{"formula": "MgCdSiGeO6", "sg": "R3", "xc": "r2SCAN", "hole effective mass m_h* harmonically averaged over directions [m_0]": 2.085}
{"formula": "Mn3FeGe4", "sg": "No. 146", "case": "at 4 GPa", "xc": "PBE", "a [Å]": 6.651, "lattice parameter c [Å]": 8.109, "D_calc [g cm⁻³]": 8.196, "⟨d_NN⟩ [Å]": 2.391}
{"formula": "NaLi7O4", "sg": "P-43m", "case": "+4.5% shear strain between [110] and [001]", "xc": "PBE+D3", "calculated E_g (direct) [eV]": 4.403}
{"formula": "SnGeSi8C10", "sg": "Pm", "case": "+5.4% shear strain between [001] and [010]", "xc": "GFN1-xTB (tight binding)", "hole effective mass m_h* harmonically averaged over directions [m_0]": 1.335, "strain energy per atom [meV atom⁻¹]": 10.69, "stress in shear [GPa]": 5.483}
{"formula": "ordered W0.75Mo0.25Se2", "sg": "No. 187", "xc": "PBEsol", "electron effective mass m* [m_0]": 0.55}
{"formula": "ordered Hf0.5Zr0.5O2", "sg": "No. 11", "xc": "PET-MAD-S 1.6 (machine-learned potential)", "V/N [Å^3/atom]": 11}
{"formula": "OsAs2", "sg": "No. 58", "case": "on the lattice of FeAs2", "xc": "B3LYP", "calculated E_g (direct) [eV]": 2.120}
{"formula": "ferroelectric orthorhombic zirconia", "case": "-2.4% biaxial strain in the (100) plane", "xc": "PBE", "a [Å]": 5.410, "cell length b [Å]": 4.976, "lattice parameter c [Å]": 5.005, "D_calc [g cm⁻³]": 6.074, "⟨d_NN⟩ [Å]": 2.057, "minimum first-shell distance around Zr [Å]": 2.024, "lab value": "ZrO2 (Pca21): a = 5.26, b = 5.068, c = 5.077 Å (diffraction, on the paper's own axes); unstrained ZrO2 (phase not stated): density 5.76 g/cm³"}
{"formula": "Ba3SrTa2O9", "sg": "P-3m1", "case": "-1.6% biaxial strain in the (11-20) plane", "xc": "HSEsol", "calculated bandgap energy [eV]": 4.9}
{"formula": "PbHgSeTe", "sg": "No. 156", "xc": "PET-OMAD-S (machine-learned potential)", "ΔH_f [eV/atom]": -0.1}
{"formula": "KYZr2O6", "sg": "No. 38", "xc": "LDA", "calculated bandgap energy [eV]": 3.5}
{"formula": "LuAlZrO5", "sg": "No. 38", "case": "at 6 GPa", "xc": "r2SCAN", "a [Å]": 10.38, "cell length b [Å]": 3.817, "lattice parameter c [Å]": 10.26, "D_calc [g cm⁻³]": 6.103, "⟨d_NN⟩ [Å]": 1.963, "⟨d⟩ from the Zr site to its 6 NNs [Å]": 2.104}
{"formula": "GeSc2SeTe3", "sg": "No. 44", "case": "-2.4% biaxial strain in the (001) plane", "xc": "PBE", "strain energy per atom [meV atom⁻¹]": 13.55, "average in-plane normal stress (+ tensile, − compressive) [GPa]": -3.326}
{"formula": "Co3PtNi3", "sg": "R3m", "xc": "PET-OMat-S (machine-learned potential)", "lowest optical phonon frequency at Γ (imaginary shown as negative) [cm^-1]": 51.10}
{"formula": "ordered Mg0.25Cd0.5Zn0.25S", "sg": "No. 156", "case": "+0.8% uniaxial strain along [11-20]", "xc": "LDA", "electron effective mass m* [m_0]": 0.15}
{"formula": "ordered BeSn0.5Si0.5N2", "sg": "No. 39", "xc": "LDA", "hole effective mass m_h* harmonically averaged over directions [m_0]": 0.922, "energy per atom referenced to the I-4 atomic arrangement [meV atom⁻¹]": 48.83}